Computed values

Task: estimate the r2SCAN+D4 result for a 2D form of Sb2Se3 [Pnma] (2L).
Answer: computed lowest direct bandgap 1.238 eV
As measured, bulk Sb2Se3 (orthorhombic, Pnma) has a smallest direct gap of 1.17 eV (298 K).

Task: estimate the HSE06 result for the (100) surface of Hg2ZnTeS2 [Imm2] (8.6 Å film).
Answer: computed lowest direct bandgap 2.035 eV

Task: estimate the HSE06@PBE result for SnGeSeTe(110) [P4mm] (film 8.9 angstroms in thickness) (remark: doubtful: the step to a band edge, which was taken from another method's bands, may not hold here).
Answer: computed lowest direct bandgap 0.851 eV

Q: What does MS2 give for CsI3(001) [Pnma] (film 10.5 angstroms in thickness)?
A: The computed lowest direct bandgap is 2.302 eV.
In experiments on bulk CsI3 (Pnma), the band gap is 1.79 eV (single crystal).

Task: estimate the r2SCAN+D3(BJ) result for a 2D form of 2H-WSSe (2L).
Answer: computed lowest direct bandgap 1.198 eV
As measured, WSSe (alloy, P63/mmc) has an optical gap of 1.77 eV (1 layer, micro-photoluminescence peak).

Q: What does HSE06@PBE give for a sheet of Ge2SSe [Pmc21] (4 layers)?
A: The computed lowest direct bandgap is 1.492 eV.
In the lab, bulk Ge2SSe (alloy, Pnma) shows a smallest direct gap of 1.38 eV (polarised absorption and photoreflectance).

Task: estimate the HSE06@PBE result for chalcopyrite LiGaSe2.
Answer: computed lowest direct bandgap 3.066 eV
Experiment gives LiGaSe2 (I-42d) a band gap of 3.4 eV (powder, optical band gap).

Q: What does PBE give for B1 AgCl(001) (film 11.2 angstroms in thickness)?
A: The computed lowest direct bandgap is 2.225 eV.
In experiments on bulk AgCl (Fm-3m), the smallest direct gap is 5.15 eV.

Q: What does PBEsol give for ordered Ga0.2Al0.8As [Cm]?
A: The computed lowest direct bandgap is 1.563 eV.

Q: What does HSE06@PBE give for GaAlS3(001) [C2/m] (film 20.3 angstroms in thickness)?
A: The computed lowest direct bandgap is 2.704 eV.

Task: estimate the r²SCAN result for a 2D form of 1T-HfS2 (4L).
Answer: computed lowest direct bandgap 2.221 eV

Q: What does PBE0@PBE give for Sb4Se3Te3 [C2/m] (remark: doubtful: the gap is so narrow that the bands may be crossed or inverted)?
A: The computed lowest direct bandgap is 0.095 eV.